Computed values

Task: estimate the GW (G0W0@PBE) result for ordered Sn0.5Si0.5 in No. 216 (-3% equibiaxial strain in (111)).
Answer: computed energy gap 0.6 eV

Task: estimate the HSE03 result for a 2D form of Sb6STe8 (biaxial strain ε_∥ = +1.6%).
Answer: computed energy gap 0.7 eV

Task: estimate the HSE06 result for Ba3WS6 in Fm-3m.
Answer: computed energy gap 0.7 eV

Task: estimate the PBE+D3(BJ) result for wurtzite GaN in P63mc (-1.5% biaxial strain in the (0001) plane).
Answer: computed energy gap 1.8 eV
As measured, unstrained GaN (wurtzite, P63mc) has a band gap of 3.45 eV (298 K).

Q: What does PBEsol give for SnSi11 in No. 21 (+1.5% equibiaxial strain in (001))?
A: The computed energy gap is 0.0 eV.

Q: What does HSE06+D3(BJ) give for cubic K3Bi in Fm-3m?
A: The computed energy gap is 0.7 eV.

Q: What does HSE06@PBE give for anatase-type zirconium oxide?
A: The computed energy gap is 5.8 eV.
Experimentally, ZrO2 (phase not stated) has a band gap of 5.6 eV.

Task: estimate the LDA+U result for CuAu-type copper indium disulfide (under uniaxial strain of +2% in the [100] direction).
Answer: computed energy gap 0.2 eV
In the lab, unstrained CuInS2 (chalcopyrite, I-42d) shows a band gap of 1.5 eV (298 K).

Q: What does GW (G0W0@PBE) give for wurtzite tin monocarbide (+0.75% equibiaxial strain in (0001))?
A: The computed energy gap is 1.2 eV.

Task: estimate the LDA result for MoP (molybdenum monophosphide) in No. 194 (+1% equibiaxial strain in (0001)).
Answer: computed energy gap 0.0 eV
Experiment gives unstrained MoP (P-6m2) a band gap of 0 eV (a metal, no gap).

Task: estimate the PBE+D3(BJ) result for 3R-tungsten disulphide in No. 160 (under 3 GPa pressure).
Answer: computed energy gap 0.7 eV
Experiment gives WS2 (3R, R3m) at ambient pressure an optical gap of 2.07 eV.

Task: estimate the LDA result for 1T-tin(IV) selenide in No. 164.
Answer: computed energy gap 0.2 eV
When it is measured, the band gap is 1.0 eV (1T layered hexagonal (trigonal), optical absorption).

Task: estimate the PBE+D3(BJ) result for LaGaSe3 in No. 167.
Answer: computed energy gap 0.0 eV

Q: What does PBE give for ordered Cd0.5Hg0.5O in No. 123 (ε_biax = +3% in the (001) plane, all other strains zero)?
A: The computed energy gap is 0.0 eV.

Task: estimate the SCAN result for Bi3SbTe6 in Pm (+2.4% uniaxial strain along [100]).
Answer: computed energy gap 0.3 eV

Task: estimate the PBE result for BaTiPt4 in No. 216.
Answer: computed energy gap 0.0 eV